PBE gives NiSb2O4 (P4_2/mbc, no. 135) (remark: not the ground state) a largest local magnetic moment (spin contribution) of 1.567 μB. LDA gives C substituting for N (next to 3 Al and 3 Y) in Y2Sc2AlN5 (R3m) (6.67% C) a largest local magnetic moment (spin contribution) of 0.470 μB. LDA predicts that nitrogen on the oxygen site (6-fold site) in hexagonal lanthanum(III) oxide (P-3m1, no. 164) (1-in-18 doping, with +1% equibiaxial strain parallel to (0001)) has a largest local magnetic moment (spin contribution) of 0.872 μB. LDA predicts that Sb substituting for Te in K2Te (Fm-3m) (1 in 8) has a largest local magnetic moment (spin contribution) of 0.717 μB. PBE predicts that TiNi4SiO8 (F-43m, no. 216) has a largest local magnetic moment (spin contribution) of 1.560 μB. TPSS predicts that manganese monosulfide (R-3m, no. 166) has a largest local magnetic moment (spin contribution) of 4.154 μB. In experiments on MnS (α, Fm-3m), the ordered moment is 5 μB (for Mn, 4.2 K). WC gives titanium on the boron site in w-boron nitride (site fraction 1/24) a largest local magnetic moment (spin contribution) of 0.536 μB. optB88-vdW gives carbon on the nitrogen site (next to 2 B) in a sheet of AlBN2 (site fraction 1/16) a largest local magnetic moment (spin contribution) of 0.660 μB. PW91 predicts that CrTaO4 (Cmmm) has a largest local magnetic moment (spin contribution) of 2.788 μB. PBEsol+D3 predicts that a neutral indium vacancy (next to 1 As and 3 Sb) in Ga2In3As3Sb2 (Cm, no. 8) (30 atoms per supercell) has a largest local magnetic moment (spin contribution) of 0.075 μB. rVV10 gives an atomically thin sheet of PtMoS3Se (Pm, no. 6) (1-layer) a largest local magnetic moment (spin contribution) of 0.000 μB. PBEsol gives the (11-20) surface of NiCu (P-6m2) (7.4 Å film) a largest local magnetic moment (spin contribution) of 0.495 μB. revPBE gives the (100) facet of Co2CaP2 (I4/mmm, no. 139) (film thickness 3.9 Å) a largest local magnetic moment (spin contribution) of 0.000 μB. r2SCAN gives a (100) thin film of GaInO3 (film thickness ~13 Å, plane indexed on the ordered lattice, Gd replacing the outermost In atoms) a largest local magnetic moment (spin contribution) of 6.810 μB. BLYP predicts that TiHfNi2O6 (R3, no. 146) has a largest local magnetic moment (spin contribution) of 1.546 μB. HSE06 gives a neutral tellurium vacancy (site 4 of 5) in SnGeSb2Te5 (Cm, no. 8) (36 atoms per supercell) a largest local magnetic moment (spin contribution) of 0.000 μB. SCAN gives CrBr3 (R-3) a largest local magnetic moment (spin contribution) of 2.775 μB. In the lab, CrBr3 (R-3) shows an ordered moment of 2.83 μB (rhombohedral BiI3 type, for Cr, polarized neutron diffraction). HSEsol gives Ti2Cl3I2Br (Pm, no. 6) a largest local magnetic moment (spin contribution) of 0.000 μB. PBEsol predicts that the (11-20) facet of silver chromium disulfide (R3m, no. 160) (film thickness 5.2 Å) has a largest local magnetic moment (spin contribution) of 2.951 μB. revPBE gives Cs2MnH5F (I4mm) a largest local magnetic moment (spin contribution) of 2.880 μB. PBEsol gives NbZr2TiO8 (Pmmm, no. 47) a largest local magnetic moment (spin contribution) of 0.261 μB. PBEsol gives a neutral chlorine vacancy in Ca2AsCl (P3m1, no. 156) (+1.5% biaxial strain in the (0001) plane of the ordered structure, 36-atom supercell) a largest local magnetic moment (spin contribution) of 0.019 μB. PBE+D3(BJ) gives Cu2SeSO8 (Amm2) a largest local magnetic moment (spin contribution) of 0.657 μB. PBE predicts that a neutral germanium vacancy in α-quartz germanium oxide (P3_121, no. 152) (27 atoms per supercell) (remark: doubtful) has a largest local magnetic moment (spin contribution) of 0.829 μB. PBEsol predicts that TiHfMn2O6 (R3, no. 146) has a largest local magnetic moment (spin contribution) of 4.509 μB. HSE06 predicts that HfTi2VO8 (Cmm2) has a largest local magnetic moment (spin contribution) of 0.987 μB. revPBE gives a neutral Cs vacancy in Cs2HfI6 (Fm-3m) (36-atom cell) a largest local magnetic moment (spin contribution) of 0.041 μB. AM05 gives the (010) facet of NiPdCoFe3 (Amm2, no. 38) (film thickness 5.5 Å) a largest local magnetic moment (spin contribution) of 3.065 μB. MS2 predicts that In substituting for Si (site 3 of 3) in HfSiC2 (P3m1) (1 in 9) has a largest local magnetic moment (spin contribution) of 0.102 μB. PBE+U predicts that lithium manganese orthosilicate (Fmm2, no. 42) has a largest local magnetic moment (spin contribution) of 4.657 μB. PBEsol predicts that molybdenum on the niobium site in NbTaMgO6 (P-42_1m, no. 113) (site fraction 1/4) (remark: doubtful: differences from other cells or methods may come from unequal k-meshes, smearings or other settings) has a largest local magnetic moment (spin contribution) of 0.463 μB. PBE gives nickel gallate (R3m, no. 160) a largest local magnetic moment (spin contribution) of 1.481 μB.